| compound | space group | case | theory | remark | calculated VBM–CBM gap [eV] | expt. |
|---|---|---|---|---|---|---|
| Cu2Sb | P4/nmm | -0.5% uniaxial strain along [110] | DFT (r2SCAN) | - | 0.0 | unstrained Cu2Sb (P4/nmm): band gap = 0 eV (a metal, no gap) |
| Mn<sub>2</sub>FeCo | Pmm2, No. 25 | uniaxial strain ∥ [001]: -1% | DFT (LDA) | doubtful | 0.0 | - |
| Zr<sub>4</sub>Al<sub>3</sub>C<sub>6</sub> | P6<sub>3</sub>/mmc, No. 194 | under 5 GPa | DFT (r2SCAN) | - | 0.0 | - |
| ZrPt3Si3Ge | Pm | +2% biaxial strain in the (001) plane | DFT (PBE) | - | 0.0 | - |